Simulation summary

* WTiCV (R3m): DFT-PBE volume per atom 13.2 Å³ per atom
* ordered Sn0.625Ge0.375 (P-43m): DFT-r2SCAN compression modulus 51 GPa
* KAsO2 (R-3m): DFT-PBE electron effective mass m* 0.37 m₀
* As2S3, 2D sheet: PBE+D3(BJ) electron affinity χ 4.37 eV
* YScV2O6 (P-3m1), spins ferromagnetic: WC net spin moment 0.32 μB/atom
* Pb2ZrTiO6 (R3m), +1.6% biaxial strain in the (0001) plane: rSCAN theoretical minimum direct band gap 3.015 eV
* double perovskite Cs2InSbBr6, -3% biaxial strain in the (111) plane, other dimensions held: DFT-PBE total energy per atom referenced to zero strain 8.029 meV/atom, mean in-plane stress (negative in compression) -1.122 GPa
* Sr2PbTi3O9 (P4/mmm), at 4 GPa: DFT-PBE cell parameter a 3.920 Å, lattice parameter c 11.77 Å, volumetric mass density 6.152 g cm⁻³, mean nearest-neighbour distance 2.118 Å
* NaLaHf2O6 (Amm2): DFT-PBE electron effective mass m* 1.00 m₀
* Al2TaBiO8 (P2): r2SCAN+rVV10 electron effective mass m* 0.64 m₀
* Ba2RuNbO6 (Pmmm): SevenNet-0 (machine-learned potential) formation enthalpy -2.36 eV per atom
* cubic GaN, at 4.5 GPa: Stillinger-Weber (force field) (remark: without LO-TO splitting) highest-frequency Γ mode without LO–TO splitting 883 cm⁻¹; vs experiment: GaN (F-43m) at ambient pressure: highest zone-centre phonon = 552 cm⁻¹